First-principles data

Within PET-OMAD-S (machine-learned potential), VP2 (C2/m) (remark: without LO-TO splitting) is found to have a highest zone-center phonon of 447 cm⁻¹. Hf3Se4Te2 (C2/m, #12) ((100) in-plane biaxial strain of -4.5%, no out-of-plane cell relaxation) was studied in rVV10, where its lowest optical phonon at the zone centre (negative if imaginary) equals 54.56 cm⁻¹. Within DFT-PBEsol, AuSr2N (R-3m, #166) is found to have a volume of 23.3 Å³ per atom. Measurements on AuSr2N (Cmcm) find a volume of 23.61 Å³/atom (diffraction). Ba2Zn4Al2SiGe (Amm2) was studied in DFT-r2SCAN, where its density equals 5.279 g/cm³, its mean distance to the nearest neighbour equals 2.762 Å, its lattice constant a equals 6.349 Å, its lattice constant b equals 6.344 Å, its lattice constant c equals 10.79 Å and its mean distance from Ge to its 5 nearest neighbours equals 2.689 Å. AgNi3Co2 (P4/mmm, #123) (ε_biax = -0.75% in the (001) plane) was studied in rVV10, where its density of states within about 0.2 eV of the Fermi level equals 1.046 states/eV per atom, its spin polarisation near the Fermi level equals -71.04 % and its largest spin moment on one atom equals 1.692 μB. Y2GaGe (Amm2) was studied in DFT-PBEsol, where its volume equals 22.5 Å³ per atom. Within DFT-HSE06, ordered Mg0.5Zn0.5S (R3m, #160) ((0001) in-plane biaxial strain of -4.5%, no out-of-plane cell relaxation) is found to have a theoretical smallest direct gap of 3.996 eV. Within BLYP, Au2Nb3 (I4/mmm, #139) (uniaxially strained by +1.5% along [100]) is found to have a theoretical band gap of 0.00 eV. Within r²SCAN+rVV10, SnNb2 (Cmmm, #65) is found to have a theoretical band gap of 0.00 eV. RuAl7 (Pmmm) was studied in DFT-HSE06, where its volume equals 15.3 Å³ per atom. Mn2SrSb2 (P-3m1, #164) was studied in PET-OMat-S (machine-learned potential) (remark: not the ground state; doubtful: it relaxed to a cell whose proportions differ from the given one's by over 8%; without LO-TO splitting), where its highest zone-center phonon equals 190 cm⁻¹. ZnMoB4 (Immm, #71) was studied in PET-OMat-S (machine-learned potential), where its shear modulus (Hill average) equals 121.9 GPa, its Young's modulus (Hill average) equals 311.7 GPa, its Poisson's ratio (Hill average) equals 0.278, its longitudinal speed of sound in a polycrystal equals 7.900 km/s, its transverse speed of sound in a polycrystal equals 4.378 km/s and its elastic Debye temperature equals 700.6 K. Within vdW-DF2, Sn3SbO4F3 (R3, #146) is found to have a formation energy of -1.88 eV per atom. TiWNb2Si4 (Pmm2, #25) was studied in DFT-PBEsol, where its volume equals 15.1 Å³ per atom. Within DFT-r2SCAN, Sb4Al4P3As5 (Cm, #8) is found to have a mean distance from the Sb site to its 4 nearest neighbours of 2.870 Å. AlSiTe3 (C2/m, #12) was studied in r²SCAN+rVV10, where its mean distance from Si to its 4 nearest neighbours equals 2.455 Å. Within DFT-HSE06, ordered MgS0.5Se0.5 (R-3m, #166) (ε_biax = -3% in the (0001) plane) is found to have a theoretical smallest direct gap of 3.725 eV. GeSi2N4 (Fd-3m, #227) was studied in mBEEF, where its volume equals 8.7 Å³ per atom. Within r²SCAN0, PdScP (F-43m, #216) (in the ScPdAs lattice) is found to have a theoretical smallest direct gap of 1.946 eV. GaAl3Zn4As4O4 (P1, #1) was studied in DFT-r2SCAN, where its formation energy equals -1.08 eV per atom. Within PET-OMAD-S+D3(BJ) (machine-learned potential), Hg4Be2TeSe5 (Cm, #8) ((001) in-plane biaxial strain of -4.5%, no out-of-plane cell relaxation) is found to have a lowest optical phonon at the zone centre (negative if imaginary) of 16.31 cm⁻¹. Within HSE06+BSE, TlCaO6I (P312, #149) (in the BaTlO6I lattice) is found to have a binding energy of the lowest direct exciton of 0.776 eV. Within DFT-r2SCAN, Ge4Sn2S4TeSe (Cm, #8) (ε_biax = -0.5% in the (001) plane) (remark: doubtful: it relaxed to a cell whose proportions differ from the given one's by over 8%) is found to have a volume of 24.3 Å³ per atom. AlAu2Hf (P63/mmc, #194) was studied in HSEsol, where its volume equals 17.8 Å³ per atom. Within DFT-HSE06, IrSnNaH6 (P3m1, #156) is found to have a theoretical band gap of 2.43 eV. Within DFT-HSE06, Ni4VNb (Cmmm, #65) is found to have a theoretical band gap of 0.00 eV. Within PET-MAD-S 1.6 (machine-learned potential), ordered AlAs0.6Sb0.4 (Imm2, #44) is found to have a lowest optical phonon at the zone centre (negative if imaginary) of 59.52 cm⁻¹, a mean lattice thermal conductivity at 300 K of 30.93 W/(m K) and a mean lattice thermal conductivity at 300 K with a single isotope of each element of 31.36 W/(m K). Within BLYP, AlFeCr2 (Pmmm, #47) (ε_biax = +2.4% in the (001) plane) (remark: doubtful) is found to have a volume of 12.6 Å³ per atom. Within r²SCAN+D3(BJ), ZnCdMgS3 (Cm, #8) is found to have a volume of 22.1 Å³ per atom. IrCaP (P-6m2, #187) was studied in PET-OMat-S (machine-learned potential), where its formation energy equals -0.93 eV per atom. Zn2ZrSc (Fm-3m, #225) was studied in DFT-r2SCAN, where its density of states within about 0.2 eV of the Fermi level equals 0.839 states/eV per atom, its mean Fermi velocity equals 2.680 10⁵ m/s, its Drude plasma energy (mean over directions) equals 3.276 eV and its resistivity times mean free path, ρλ (mean over directions) equals 14.71 10⁻¹⁶ Ω m². Within DFT-r2SCAN, Al4FeMn3 (P4/mmm, #123) (remark: doubtful: it relaxed to a cell whose proportions differ from the given one's by over 8%) is found to have a lowest optical phonon at the zone centre (negative if imaginary) of 112.6 cm⁻¹.